According to PBE, barium fluorohydride in F-43m has a V/N of 20.8 Å³/atom. According to PBEsol, Mg2CdZnO4 in P3m1 (ordered, space group P3m1, 20% unlike pairs) has a V/N of 12.9 Å³/atom. At the MACE-MPA-0 (machine-learned potential) level, CaMgPt6O8 in Pm-3 shows a V/N of 12.3 Å³/atom. At the SevenNet-l3i5 (machine-learned potential) level, hafnium(IV) silicate in P2 shows a V/N of 18.7 Å³/atom. In experiments on HfSiO4 (I41/amd), the volume is 10.73 Å³/atom (diffraction). At the PBEsol level, Zn4Se2STe in Pm (-1.5% biaxial strain in the (010) plane) shows a V/N of 22.4 Å³/atom. According to PET-OMat-S (machine-learned potential), CoPdNi2 in Pmm2 (under biaxial strain of +2.4% in the (010) plane) has a V/N of 12.5 Å³/atom. At the r2SCAN level, SrSi2 in P4132 shows a V/N of 23.3 Å³/atom. As measured, it has a volume of 23.04 Å³/atom (diffraction). According to PET-MAD-S 1.6 (machine-learned potential), Hf2ZrTiO8 in P2 (under biaxial strain of -2% in the (001) plane) has a V/N of 13.3 Å³/atom. According to GFN1-xTB (tight binding), Ge3Sn in P3m1 has a V/N of 26.2 Å³/atom. According to r2SCAN, Pd4Au3Ag2In3 in P-3m1 (at a pressure of 12 GPa) has a V/N of 16.1 Å³/atom. At the PBEsol level, KYCo2O6 in P4/mmm shows a V/N of 10.4 Å³/atom. At the PBEsol level, Ti3Mo2Cu5 in P3m1 shows a V/N of 13.7 Å³/atom. According to PET-OMAD-S (machine-learned potential), VTiCN in R3m (-0.5% uniaxial strain along [0001]) has a V/N of 9.0 Å³/atom. At the r2SCAN level, Ba2PbTiO6 in Pmm2 (-1.2% uniaxial strain along [100]) shows a V/N of 14.4 Å³/atom. According to PET-OMat-S (machine-learned potential), Fe5Co6Pt2Ni in P4mm (+3% strain applied along the [110] axis) has a V/N of 12.1 Å³/atom. At the PET-MAD-S 1.6 (machine-learned potential) level, Ti2NbN3 in I4/mmm (under biaxial strain of +2.4% in the (001) plane) shows a V/N of 10.4 Å³/atom. According to r2SCAN, AlGaP2 in P-4m2 has a V/N of 20.6 Å³/atom. According to PBEsol, ScIn2YN4 in P3m1 (-1.5% biaxial strain in the (11-20) plane) has a V/N of 15.3 Å³/atom. According to PET-OMat-S (machine-learned potential), WTi4C5 in R-3m has a V/N of 10.2 Å³/atom. At the PET-OMat-S (machine-learned potential) level, carborundum in Cm shows a V/N of 10.7 Å³/atom. Measurements on SiC (R3m) find a volume of 10.33 Å³/atom (diffraction). According to r2SCAN, Co6HfZr2Si6 in C2/m (under biaxial strain of +1.6% in the (001) plane) has a V/N of 13.5 Å³/atom. According to MACE-MPA-0 (machine-learned potential), Cu6TaVSe8 in P-4m2 has a V/N of 23.1 Å³/atom. According to LDA, Ag2PbSiO4 in P-3m1 (at 4 GPa) has a V/N of 13.3 Å³/atom. At the PBE+D3(BJ) level, 3R-tantalum(IV) selenide (relaxed from R3m polymorph 1) shows a V/N of 21.2 Å³/atom. As measured, TaSe2 (P63/mmc) has a volume of 21.67 Å³/atom (diffraction).